DFT results

* MgPbSrH6 [P3m1, #156]: HSE06 hybrid DFT calculated minimum vertical band gap 3.033 eV, Voigt–Reuss–Hill shear modulus 23.97 GPa, VRH-averaged elastic modulus E 57.62 GPa, elastic stiffness constant C11 65.12 GPa, elastic stiffness constant C12 11.72 GPa, elastic stiffness constant C13 17.08 GPa
* AgSbS2 [Pnma], -0.5% biaxial strain in the (010) plane: OFR2 calculated minimum vertical band gap 1.262 eV; vs measured: unstrained AgSbS2 (miargyrite, monoclinic, Cc): band gap 1.72 eV (powder, diffuse reflectance spectroscopy)